Calculated properties

AlB4N5 in No. 82, -3% strain applied along the [001] axis by TPSS → mean atomic volume 6.7 Å3/atom
ZrTiMn2Co2 in No. 44 by r2SCAN (remark: doubtful) → near-Fermi-level density of states (DOS, window half-width ≈ 0.4 eV) 0.907 states/eV per atom, spin polarisation of the electronic states near the Fermi level -9.20 %, max. atomic spin moment ms 2.330 μB
NaO2Br in No. 15 by MACE-MPA-0 (machine-learned potential) → incompressibility 25 GPa
Sc3RuIr2Al3 in P-62m by MS-PBEl (remark: doubtful) → near-Fermi-level density of states (DOS, window half-width ≈ 0.2 eV) 0.750 states/eV per atom
K2Au in P6/mmm by PET-OMAD-S (machine-learned potential) → mean atomic volume 32.1 Å3/atom
Nb2AlC in No. 194, at the lattice parameters of Zr2AlC by PBEsol → incompressibility 71 GPa [experiment: unstrained Nb2AlC (P63/mmc): bulk modulus 165 GPa (polycrystal, ultrasonic speeds of sound)]
TaAg8 in No. 139, at p = 6 GPa by r2SCAN → near-Fermi-level density of states (DOS, window half-width ≈ 0.2 eV) 0.370 states/eV per atom
LiNi5 in No. 65 by MS0 → near-Fermi-level density of states (DOS, window half-width ≈ 0.2 eV) 0.735 states/eV per atom, spin polarisation of the electronic states near the Fermi level -56.40 %, max. atomic spin moment ms 0.725 μB
SrCaCu4O6 in No. 11 by PBEsol → Voigt–Reuss–Hill shear modulus 23.19 GPa, isotropic Young's modulus in the Voigt–Reuss–Hill (VRH) scheme 61.69 GPa, Voigt-Reuss-Hill Poisson ratio ν_VRH 0.330, polycrystalline P-wave velocity 4.237 km/s, S-wave velocity of the polycrystalline material 2.133 km/s
Ge3Si6C5 in No. 160, at p = 1 GPa by v2-sregTM → near-Fermi-level density of states (DOS, window half-width ≈ 0.4 eV) 0.295 states/eV per atom
InGa7Se5S3 in No. 156, at p = 4.5 GPa by r2SCAN+D3(BJ) → harmonic average of the effective mass of holes over crystal directions 0.314 m₀
LiZrPd2 in P63/mmc by PBEsol → lowest zone-centre optic mode frequency (negative when imaginary) 76.76 cm^-1
Nb6V in No. 148 by vdW-DF-cx → near-Fermi-level density of states (DOS, window half-width ≈ 0.2 eV) 1.508 states/eV per atom
Hf2Zr2S5Te3 in Pm, -3.6% uniaxial strain along [001] by r2SCAN+D3(BJ) → longest Hf bond length in the first coordination shell 2.867 angstrom, mean ε_trans 0.863 %
Pb6Se5S in P-62m by MACE-MPA-0 (machine-learned potential) → mean atomic volume 30.0 Å3/atom
NaLaCu2I6 in No. 148 by PBEsol (remark: doubtful) → me* 1.90 m₀